Simulation summary

cubic strontium titanate (Pm-3m, no. 221), at the lattice parameters of SrHfO₃ / PBEsol / electron effective mass: 0.62 m0; vs observed: SrTiO3 (Pm-3m): electron mass = 1.5 mₑ (a cyclotron mass, at a low temperature, by quantum oscillations, on electron-doped single crystals)
monoclinic ordered In₀.₂₅Ga₀.₆₂₅Al₀.₁₂₅N (Cm, no. 8) / PBE / electron effective mass: 0.12 m0
cubic ordered Cd₀.₅Zn₀.₅Sc₂O₄ (F-43m, no. 216) / PBE / electron effective mass: 0.40 m0
trigonal ordered Hf₀.₅Ti₀.₅S₂ (P-3m1, no. 164), uniaxially strained by +2.4% along [0001], zero transverse strain / PBE+D3(BJ) (remark: doubtful: the gap is so narrow that the bands may be inverted) / electron effective mass: 0.67 m0
CdZn7O8 (Amm2), on the lattice of MgZn7O8 / PBEsol / electron effective mass: 0.09 m0
orthorhombic K₂TaVO₆ (Amm2, no. 38) / PBE+U / electron effective mass: 0.77 m0
trigonal lutetium scandate (P3m1, no. 156) / PBEsol / electron effective mass: 0.98 m0
tetragonal SrSnO₂ (P4mm, no. 99) / r2SCAN+rVV10 / electron effective mass: 0.50 m0
monoclinic LuInGa₂O₆ (Cm, no. 8) / PBE / electron effective mass: 0.25 m0
orthorhombic ordered SnZr₀.₅Ti₀.₅O₃ (Pmm2, no. 25) / rVV10 / electron effective mass: 0.33 m0
trigonal ZrSiC₂ (P3m1, no. 156), (0001)-plane biaxial strain: -1.6% / r2SCAN+D3(BJ)-ATM / electron effective mass: 0.72 m0
monoclinic HfSi₅N₈ (Pm, no. 6) / GFN1-xTB (tight binding) (remark: doubtful) / electron effective mass: 6.49 m0